First-principles data

| Compound | Symmetry | System | Method | Remark | Highest Γ-point phonon frequency [cm-1] | experiment |
|---|---|---|---|---|---|---|
| rock salt RbI | No. 225 | - | PBE+D3(BJ) | without LO-TO splitting | 78 | RbI (Fm-3m): highest zone-centre phonon = 76 cm⁻¹ (film, far-infrared transmission) |
| L10 PtZn | No. 123 | at 2.5 GPa | PET-OMAD-S (machine-learned potential) | without LO-TO splitting | 209 | - |
| YC6 | Pm-3m | - | PET-OMat-S (machine-learned potential) | without LO-TO splitting | 1519 | - |
| ordered Hf0.5Zr0.5N | No. 187 | - | PET-MAD-S 1.6 (machine-learned potential) | without LO-TO splitting | 646 | - |